DFT results

[LDA] AlOPS₃ (#1): volume = 19.6 Å³/atom
[optB88-vdW] In₂O₃S₃Si₂ (#1): volume = 17.6 Å³/atom
[r2SCAN] Ti4AgSiN2 (P-6m2): volume = 12.9 Å³/atom
[rev-vdW-DF2] trigonal Se (#152) (remark: doubtful: two programs disagree under rev-vdW-DF2): volume = 25.9 Å³/atom [experiment: volume = 26.10 Å³/atom (diffraction)]
[r2SCAN] tetragonal S₂Si: volume = 22.3 Å³/atom [experiment: volume = 21.34 Å³/atom (diffraction)]
[r2SCAN] Ti3NbV2Bi2 (I4mm): volume = 17.9 Å³/atom
[LDA] ordered Cs₁.₅Na₀.₅AuAs₀.₅P₀.₅ (#6): volume = 33.9 Å³/atom
[PBEsol] delafossite CoO₂Pd: volume = 10.1 Å³/atom
[HSE06] ordered Nb₀.₅Ta₀.₅Al₅ (#149): volume = 16.1 Å³/atom
[PBEsol+SOC] AuHf₂Mo (#225): volume = 18.0 Å³/atom
[r2SCAN+D3(BJ)] Mo₂S₈Zr (#12): volume = 22.7 Å³/atom
[PBEsol] Al₂CdTe₄ (#97): volume = 29.2 Å³/atom
[WC] ordered HgS₀.₅Se₀.₅ (#115): volume = 27.4 Å³/atom
[r2SCAN] AsRhS (#198): volume = 16.3 Å³/atom
[optB88-vdW] Hg2Ga2S3Te (P3m1), at 1 GPa: volume = 26.0 Å³/atom
[optB88-vdW] L12 MnNi₃ (#221), +0.8% isotropic strain within the (001) plane: volume = 11.3 Å³/atom [experiment: unstrained MnNi3 (Pm-3m): volume = 11.60 Å³/atom (diffraction)]
[TM] NbNiSi (#129): volume = 13.4 Å³/atom
[PBEsol] Ag₂CdSe₄ (#88), 2 GPa (remark: doubtful: the cell's symmetry or starting geometry may have kept it from a lower structure): volume = 21.4 Å³/atom
[LDA] Al₃Ga₂InSb₆ (#156): volume = 29.4 Å³/atom
[PET-OMAD-S (machine-learned potential)] MoTa (#227): volume = 16.3 Å³/atom
[HSE06] Ga₂GeIn (#166): volume = 20.9 Å³/atom
[r2SCAN] AsP₇Sr₅ (#8): volume = 26.3 Å³/atom
[r2SCAN] BaPbPdSi₂ (#107): volume = 23.4 Å³/atom
[r2SCAN] LaScCS (R3m): volume = 19.2 Å³/atom